evGW0@r2SCAN gives Cl (Cmce) a theoretical smallest direct gap of 7.043 eV.
HSE06+D3 predicts that SbNS₂Cl₆ (Immm) (at 6 GPa) has a theoretical smallest direct gap of 2.240 eV.
When KBe2BO3F2 (R32) is measured, the optical gap is 8.45 eV (UV absorption edge). HSE gives KBe₂BO₃F₂ (R32) (C2 before optimization) a theoretical smallest direct gap of 8.201 eV.
GGA-PBEsol predicts that Pb₂Hg₃Te₅ (I4̄m2) has a theoretical smallest direct gap of 0.562 eV.
HSE gives AgInCdSiSe₄ (I4̄) a theoretical smallest direct gap of 1.721 eV and a hole mass (harmonic mean over directions) of 0.705 m_e.
PBEsol+D3(BJ) predicts that LiH3N3C3Se3Cl (R3m) (at 8 GPa) has a theoretical smallest direct gap of 0.964 eV.
PBEsol+D3 gives InSeBr (P6₃mc) a theoretical smallest direct gap of 1.565 eV.
GW (G0W0@r2SCAN) predicts that MgZnGa₂Al₂O₈ (Imm2) (under biaxial strain of -1.5% in the (001) plane) has a theoretical smallest direct gap of 6.233 eV and a median energy of the optical transitions of 14.30 eV.